formula  symmetry  system  theory  remark  calculated E_g^dir [eV]  observed
monoclinic Ga2Cu2GeO6  C2/m, No. 12  pressure: 9 GPa  DD-r2SCANH  -  3.591  -
rhombohedral TlCdP3O6  R3, No. 146  -  DFT-HSE06  -  4.706  -
cubic Sr3GeO5  P-43m, No. 215  -  TPSSh  -  3.493  -
Ca2Cd3Se4Te  Cm  +2.25% uniaxial strain along [100]  CAM-B3LYP  -  4.375  -
Cu2HgSiS4  Pc  -  DFT-HSE06  -  1.961  -
orthorhombic copper zinc silicon sulfide  Pmn21, No. 31  +0.75% [001] uniaxial strain  GW (G0W0@r2SCAN)  -  2.266  unstrained Cu2ZnSiS4 (wurtz-stannite, Pmn21): smallest direct gap 3.39 eV (single crystal, E perpendicular to c, extrapolated to 0 K, piezoreflectance)
NaSnP  R3m  -  DFT-r2SCAN  -  1.669  -
tetragonal sodium hydrogen sulfide  I4/m, No. 87  +1.2% equibiaxial strain in (001)  GW (G0W0@r2SCAN)  -  5.067  -
tetragonal lead indium tantalate  P4/mmm, No. 123  -  WC  -  2.347  -
tetragonal ordered CuGa0.5Al0.5Se2  I-4, No. 82  [110], [001] shear strain component = +5.4%  TASK  -  1.502  -
rhombohedral rubidium hydrosulfide  R3m, No. 160  pressure: 3 GPa  DFT (LDA)  -  2.993  -
orthorhombic titanium trisulfide  Cmcm, No. 63  -  HSE06+D3(BJ)  -  0.927  TiS3 (P21/m): band gap 1.3 eV
Mg3NSb  Pm-3m  -  PBEsol0  -  2.241  Mg3NSb (Pm-3m): smallest direct gap 1.3 eV (film, 295 K, optical absorption onset)
rhombohedral InRbO2  R-3m, No. 166  +3% [0001] uniaxial strain  DFT-HSE06  -  3.630  -
NaYF4  P4/mmm  -  DFT-PBEsol  -  7.175  -
cubic RuVAs  F-43m, No. 216  -  DFT (LDA)  doubtful: the gap is so narrow that the bands may be crossed or inverted  1.113  -
tetragonal HgCs2SiSe4  I-4, No. 82  lattice parameters set to Cs2HgGeSe4 values  DD-r2SCANH  -  2.835  -
trigonal Ce2N2S  P-3m1, No. 164  -  r2SCAN+D3(BJ)-ATM+SOC  -  1.321  -
In2S3  C2/m  +3% biaxial strain in the (001) plane, other dimensions held  DFT-HSE06  -  1.896  unstrained In2S3 (β, I41/amd): smallest direct gap 2.0 eV (300 K, optical)
tetragonal ordered Cs0.25K0.25Rb0.5LiTe  I4mm, No. 107  -0.75% equibiaxial strain in (001)  DFT-PBEsol  -  2.357  -
rhombohedral ZnSnS2  R3m, No. 160  +1.5% equibiaxial strain in (0001)  MGGAC  -  1.670  -
trigonal Pd2ZrO6  P-31m, No. 162  -  vdW-DF-cx  -  1.023  -
monoclinic AlLu3C2F4  Cm, No. 8  lattice parameters set to Lu3ScC2F4 values  optB88-vdW  -  1.684  -
anti-B-sesquioxide-type magnesium nitride  -  -  HSEsol  -  2.777  Mg3N2 (anti-bixbyite, Ia-3): band gap 2.8 eV